Ti2IrAl [P4/mmm]; DFT-r2SCAN; density of states within about 0.2 eV of the Fermi level 0.892 states/eV per atom; mean Fermi velocity 3.382 10⁵ m/s
ScInN2 [I-42d]; PBE0; calculated band gap 3.68 eV
InGaN2 [R-3m, rhombohedral], fixed ScGaN2 cell; DFT-PBEsol; mean electron mass 0.29 electron masses
Nb (niobium), at p = 6 GPa; DFT-PBEsol; lattice constant a 3.239 Å; density 9.081 g/cm³; mean distance to the nearest neighbour 2.805 Å; shortest distance from Nb to its first shell of neighbours 2.805 Å; longest distance from Nb to its first shell of neighbours 2.805 Å; change in volume -3.008 % [lab value: Nb (body-centred cubic, Im-3m) at ambient pressure: a = 3.3 Å (300 K, X-ray diffraction); Nb (cubic, Im-3m) at ambient pressure: density = 8.57 g/cm³ (298 K)]
TiWGe [R3m]; PW91; density of states within about 0.2 eV of the Fermi level 1.065 states/eV per atom; mean Fermi velocity 2.859 10⁵ m/s
CsCl-type ScCd; DFT (LDA); elastic constant C44 66.78 GPa; Drude plasma energy (mean over directions) 4.150 eV; resistivity times mean free path, ρλ (mean over directions) 10.96 10⁻¹⁶ Ω m²; Poisson's ratio (Hill average) 0.307; longitudinal speed of sound in a polycrystal 4.599 km/s; transverse speed of sound in a polycrystal 2.429 km/s
zinc-blende lithium iodide; PET-OMAD-S (machine-learned potential); energy of formation -1.33 eV per atom [lab value: LiI (Fm-3m): formation enthalpy = -64.8 kcal/mol (single crystal, 298 K)]
half-Heusler TiPdGe; PET-OMat-S+D3(BJ) (machine-learned potential); longitudinal speed of sound in a polycrystal 5.551 km/s; transverse speed of sound in a polycrystal 2.739 km/s; elastic Debye temperature 355.7 K
TiAgCuRu [P4mm, tetragonal]; DFT-PBEsol; density 9.315 g/cm³; mean distance to the nearest neighbour 2.574 Å; lattice constant a 3.150 Å; lattice constant c 5.755 Å; mean distance from the Ru site to its 12 nearest neighbours 2.738 Å
GaN (gallium nitride), +1.6% (11-20) biaxial strain; PET-OMat-S (machine-learned potential); energy relative to the unstrained cell 6.938 meV/atom; mean in-plane stress, positive in tension 5.785 GPa
antiperovskite Sc3InB [Pm-3m]; DFT-r2SCAN; volume 20.5 Å³ per atom [lab value: volume = 18.96 Å³/atom (diffraction)]
AlBNAs [R3m, rhombohedral]; mBJ; mean electron mass 0.39 electron masses